| Compound | Space group | Theory | Remark | Calculated electronic band gap [eV] | measured |
|---|---|---|---|---|---|
| BaCu2SnS4 | P3121 | r2SCANh | - | 1.54 | band gap 1.96 eV (powder, 295 K, diffuse reflectance) |
| Y₈Sc₂₃TcO₄₈ | P2 | r2SCAN | - | 0.81 | - |
| HfTi3 | P63/mmc | PBEsol | - | 0.00 | - |
| Co₁₃Pt₂ | P-1 | r2SCAN | - | 0.00 | - |
| BaIn₂P₂ | P2₁/m | HSE06 | - | 0.91 | - |
| KCdB₃O₆ | C2/c | HSE06 | - | 5.57 | - |
| GdMg₂Rh | Cmcm | r2SCAN | - | 0.00 | - |
| KLiMgTe2 | P3m1 | HSE06 | - | 2.63 | - |
| Na₃Ca₃AlP₄ | P6₃mc | GW (G0W0@r2SCAN) | - | 2.31 | - |
| CsNdS₂ | R-3m | HSE06 | 4f levels left out | 3.00 | - |
| YAlO3 | Pnma | r2SCAN0 | - | 8.60 | - |
| Zn₁₇RhW₁₈N₃₆ | C2/m | r2SCAN | - | 0.16 | - |